DFT results

| formula | space group | case | method | result | experiment |
|---|---|---|---|---|---|
| orthorhombic Sr₃In₁₁ | Immm, No. 71 | - | r2SCAN+rVV10 | elongation of the equilibrium shape 1.01; flatness of the equilibrium shape 1.01; share of the equilibrium shape on its main form of face 36 %; mean surface energy of the equilibrium shape 0.67 J/m²; formation energy of a 5 nm particle -0.279 eV per atom; sphericity of the equilibrium shape 0.95 | - |
| trigonal SrCu₂GeS₄ | P3₂21, No. 154 | - | DD-r2SCANH with spin-orbit coupling | excess of the least direct gap over the band gap by DD-r2SCANH 0.14 eV | - |
| tetragonal SrSnO₃ | I4/mcm, No. 140 | - | DFT (r2SCAN) | volume 13.3 Å³ per atom | SrSnO3 (Pnma): volume 13.07 Å³/atom (diffraction) |
| tetragonal NaPt₄Ga₂ | P4₂/mnm, No. 136 | - | DFT (r2SCAN) | shear modulus 46 GPa; Young's modulus 125 GPa | - |
| orthorhombic ScPdGa | Pnma, No. 62 | Hᵢ center | DFT (r2SCAN) | binding energy of one added H atom -0.10 eV; volume that one added H atom takes up 2.9 Å³; change of the cell's net moment with one H atom added 0.00 μB | - |
| monoclinic Cu₂As₂O₇ | C2/c, No. 15 | neutral v_{O} center | DFT (r2SCAN) | change of the net moment by a vacancy 0.00 μB | - |
| (101) monoclinic La₂C₂Se surface | C2/c, No. 15 | slab: large | the study of adsorption in HSE06 (starting from r2SCAN's structures) | adsorption energy of Cl by HSE06 -2.15 eV | - |
| hexagonal ScTe | P6₃/mmc, No. 194 | - | DFT (r2SCAN) | volume 25.4 Å³ per atom | volume 24.71 Å³/atom (293 K, diffraction) |
| Zr3Al | Pm-3m | (111) surface | DFT (r2SCAN) | surface energy 1.81 J/m² | - |
| tetragonal Cu₂BeSiSe₄ | I4̄, No. 82 | - | DD-r2SCANH with spin-orbit coupling | theoretical band gap 2.41 eV | - |
| m-Li₂ZrO₃ | - | - | DFT (r2SCAN) | shear modulus 59 GPa; Young's modulus 150 GPa | - |
| rhombohedral Sc₂TiRe₃ | R3̄m, No. 166 | - | DFT (r2SCAN) | bulk modulus 192 GPa | - |